DFT results

Formula, Space group, System, Functional, Remark, Mean electron effective mass [m_e], lab value
AlNbO4, "C2/c, No. 15", -, DFT (LDA), -, 3.50, -
cubic BaSnO3, "Pm-3m, No. 221", at 10 GPa, PBE+D3(BJ)+SOC, -, 0.16, "BaSnO3 (cubic perovskite, Pm-3m): electron mass 0.19 m_e (doped, film, 300 K, FTIR free carrier absorption with Hall carrier concentration)"
SrAgTeF, "P4/nmm, No. 129", on the lattice of BaAgTeF, DFT (LDA), -, 0.17, -
Al2AsSb, "P-4m2, No. 115", at 2 GPa, DFT-PBEsol, -, 0.15, -
Cu2O, "Pn-3m, No. 224", -1.5% biaxial strain in the (001) plane, LDA (VWN), -, 0.94, unstrained Cu2O (Pn-3m): electron mass 0.99 m_e
B4P3N, "Cm, No. 8", -, GFN1-xTB (tight binding), -, 0.63, -
Mg3ZnF8, "Immm, No. 71", -, PBE+D3(BJ), -, 0.52, -
MgGeN2, "R-3m, No. 166", +1.5% biaxial strain in the (0001) plane, DFT-PBEsol, -, 0.40, -
zinc blende InP, "F-43m, No. 216", -, DFT-PBEsol, -, 0.04, "electron mass 0.077 m_e (zincblende, 300 K)"
Ca3Ga3SnGe2H3, "R3, No. 146", -, DFT (LDA), doubtful: the gap is so narrow that the bands may be inverted, 0.25, -
SiGe, "P-6m2, No. 187", +1.2% biaxial strain in the (0001) plane, DFT-PBEsol, doubtful: the gap is so narrow that the bands may be inverted, 0.12, -
B1 LiCl, -, -, DFT-PBEsol, -, 0.46, -
anti-CdCl2-type Cs2O, -, at 3 GPa, mBJ, -, 0.57, -
HgAlGaS4, I-4, -, DFT (LDA), -, 0.20, -
ScAl2N3, "P3m1, No. 156", +3% uniaxial strain along [0001], GLLB-SC, -, 1.35, -
LiF, Fm-3m, -0.5% biaxial strain in the (111) plane, DFT-PBEsol, -, 0.89, -